[GGA-PBEsol] NaAgTe in #216: volume = 26 A^3/atom
[HSE] In3Se2S2 in #12: ΔEf = -0.6 eV atom⁻¹
[DFT-LDA] In4NPAs2 in R3m, -2% uniaxial strain along [1-100]: average DOS within approximately ±0.2 eV of the Fermi level = 0.095 states/eV per atom, elastic strain energy = 2.135 meV atom⁻¹, σ_uniaxial (tensile > 0) = -1.484 GPa
[PET-MAD-S 1.6 (machine-learned potential)] CdZnSn in #186: minimum optical phonon frequency ω_min at the Γ point (imaginary modes negative) = 37.99 cm-1
[r2SCAN+D3(BJ)] BeZn3S4 in #115: static εr = 8
[RPA@r2SCAN] ordered K2Se0.5Te0.5 in #166: ΔEf = -1.2 eV atom⁻¹
[r²SCAN] CuAgB2S2Se2 in #5, biaxially strained by -0.8% in the (010) plane (remark: without LO-TO splitting): highest-frequency Γ mode without LO–TO splitting = 641 cm-1
[r²SCAN] CsLaSe2 in #166: minimum optical phonon frequency ω_min at the Γ point (imaginary modes negative) = 53.17 cm-1, lattice thermal conductivity (κxx + κyy + κzz)/3 at 300 K = 2.096 W/m·K, 300 K lattice thermal conductivity (LTC) transverse to the c axis = 2.442 W/m·K, c-axis κ_lat at 300 K = 1.403 W/m·K, Tr(κL)/3 at 300 K with zero isotopic mass variance = 2.111 W/m·K
[PET-OMat-S+D3(BJ) (machine-learned potential)] ordered Hg0.5Cd0.5Te in #8: volume = 35 A^3/atom
[DFT-LDA] Cs2HgTe2 in #139: absorption edge at α = 10 μm⁻¹ = 2.772 eV, R(589 nm) = 18.08 %, refractive index n (λ = 589 nm) = 2.477, k (589 nm) = 0.070, refractive index n (λ = 193 nm) = 1.267, k (193 nm) = 1.298
[LAK] La2NCl in R-3m: ΔEf = -1.9 eV atom⁻¹
[HSE] Mn2InGe in #123 (remark: doubtful: it relaxed to a cell whose proportions differ from the given one's by over 8%): minimum optical phonon frequency ω_min at the Γ point (imaginary modes negative) = 68.36 cm-1
[DFT-LDA] NbRuPd in #194: ΔEf = -0.2 eV atom⁻¹
[HSE] ordered Cd0.4Hg0.2Zn0.4S in #160: ΔEf = -0.7 eV atom⁻¹
[DFT-LDA] rock-salt tantalum monocarbide, +3% uniaxial deformation along [111]: volume = 11 A^3/atom [lab value: unstrained TaC (Fm-3m): volume 11.04 Å³/atom (diffraction)]
[vdW-DF-cx] Mo6AlGe in Pm-3: ΔEf = -0.2 eV atom⁻¹
[r²SCAN] ordered Hf0.5Ti0.5Ag in #99: average DOS within approximately ±0.2 eV of the Fermi level = 0.553 states/eV per atom, avg. Fermi velocity vF = 4.259 10⁵ m/s
[HSE12] RhPt in #129: volume = 14 A^3/atom
[GGA-PBEsol] Nb2AlN in #166: density ρ = 6.752 g/cm3, average nearest-neighbour interatomic distance = 2.347 Å, unit-cell edge length a = 2.976 Å, cell length c = 21.82 Å, average distance from the Nb site to its 3 nearest neighbors = 2.168 Å
[B3PW91] ordered MgTe0.5S0.5 in #8 (remark: doubtful: it includes the strain energy of another functional's geometry): energy relative to the composition-weighted average of MgTe and MgS in their R-3m forms = 64.97 meV atom⁻¹
[HISS] Cd2Fe3Si in R-3m (remark: without LO-TO splitting): highest-frequency Γ mode without LO–TO splitting = 406 cm-1
[HSE] SrHfP2O8 in #147: electron band mass = 0.70 mₑ
[AM05] CoPdCu2N in #123, biaxially strained by -1.5% in the (001) plane: spin polarisation in the vicinity of the Fermi level = -62.79 %, largest atomic spin magnetic moment = 1.279 μB, average of the two in-plane principal stresses (tension taken as positive) = -5.199 GPa
[N12] Cd2HgSSe2 in #156: modulus of rigidity (Hill average) = 16.46 GPa, modulus of elasticity (Hill average) = 44.57 GPa, second-order elastic constant C11 = 78.11 GPa, second-order elastic constant C12 = 39.42 GPa, second-order elastic constant C13 = 35.17 GPa, second-order elastic constant C33 = 82.49 GPa